DFT results

Within DFT-LDA, MoNbSe2S2 (space group P-6m2) (superlattice period 2 + 2) (remark: doubtful) is found to have a density of states within about 0.4 eV of the Fermi level of 0.409 states/eV per atom. B2 FeCr (superlattice period 1 + 1) was studied in DFT (PBEsol), where its volume equals 10.8 Å³/atom. AlGaIn2As2P2 (space group Pmm2) (superlattice period 3 + 3) was studied in DFT-LDA, where its mean electron mass equals 0.07 m_e. Within DFT (PBEsol), Au2RbCsTe2 (space group Pmm2) (superlattice period 1 + 1) is found to have a density of 6.469 g/cm³, a mean distance to the nearest neighbour of 2.962 Å, a lattice constant a of 5.282 Å, a lattice constant b of 5.823 Å, a lattice constant c of 7.240 Å and a mean distance from Rb to its 12 nearest neighbours of 3.900 Å. In the lab, Ir (Fm-3m) shows a volume of 14.15 Å³/atom (diffraction). hexagonal close-packed iridium was studied in DFT (PBE), where its volume equals 14.5 Å³/atom. Within DFT (r2SCAN), Ga3Al3As2Sb4 (space group Pm) (superlattice period 1 + 1) is found to have an energy of formation of -0.30 eV/atom. Within hybrid DFT (HSE06), PbSnSTe (space group Pm) (superlattice period 1 + 1) is found to have a calculated band gap of 0.83 eV. Experimentally, WN (P-6m2) has a volume of 10.23 Å³/atom (diffraction). Within DFT (PBEsol), WN (tungsten mononitride) (space group P6_3/mmc) is found to have a volume of 10.0 Å³/atom. LiGaO2 (lithium gallium oxide) (space group P3m1) was studied in DFT (PBEsol), where its energy of formation equals -1.92 eV/atom. An isolated sheet of CdF2 (cadmium(II) fluoride) (bilayer, one layer rotated by 180°, F directly above F) was studied in hybrid DFT (HSE06), where its calculated smallest direct gap equals 5.656 eV. Within DFT (PBEsol), GaAlCO (space group P3m1) is found to have a calculated band gap of 0.00 eV. Within PBE+D3(BJ), an isolated sheet of ScSbSe2Te (180°-twisted bilayer, Te-on-Se stacking) is found to have a binding energy of the two layers of 0.268 J/m². Within DFT (r2SCAN), Zr2Hf2CN3 (space group Cm) (superlattice period 4 + 4) is found to have a density of 10.24 g/cm³, a mean distance to the nearest neighbour of 2.264 Å, a lattice constant a of 10.75 Å, a lattice constant b of 3.234 Å, a lattice constant c of 11.24 Å and a β of the conventional cell of 100.0 °. Within AM05, NbTaZr2N4 (space group Cm) (superlattice period 1 + 1) is found to have a density of states within about 0.4 eV of the Fermi level of 0.338 states/eV per atom. Within PBE0@PBE, an isolated sheet of BiSnSbS4 (bilayer, one layer rotated by 180°, S directly above S) is found to have a calculated band gap of 1.48 eV. Ti2V2Si3Pd (space group Pmmm) was studied in rSCAN, where its density of states within about 0.4 eV of the Fermi level equals 0.656 states/eV per atom. An isolated sheet of WSe2 (tungsten diselenide) was studied in PET-MAD-S 1.6 (machine-learned potential) (remark: doubtful: it includes the strain energy of another functional's geometry), where its energy of formation equals -0.61 eV/atom. LaYAl2O6 (space group R32) (1 + 1 superlattice) was studied in SevenNet-0 (machine-learned potential), where its energy of formation equals -3.32 eV/atom. Hf2CN (space group P4/mmm) (superlattice period 1 + 1) was studied in DFT (PBEsol), where its density of states within about 0.4 eV of the Fermi level equals 0.221 states/eV per atom. Ni2Pd2CoMnFe2 (space group Pmmm) (superlattice period 2 + 2) was studied in DFT (PBEsol), where its net moment equals 1.50 μB/atom. Within DFT (r2SCAN), ordered PdGe0.5Si0.5 (space group Pmc2_1) is found to have a volume of 15.5 Å³/atom. Pb2Sn2S2SeTe (space group Pm) (superlattice period 2 + 2) was studied in PET-OMat-S (machine-learned potential), where its elastic Debye temperature equals 144.5 K. Within HSE06@PBE, Cs4PdPtC4 (space group P-3m1) (1 + 1 superlattice) is found to have a calculated band gap of 2.43 eV. MoCrN2 (space group P3m1) (superlattice period 2 + 2) was studied in DFT (PBE) (remark: doubtful: it includes the strain energy of another functional's geometry), where its energy of formation equals -0.40 eV/atom.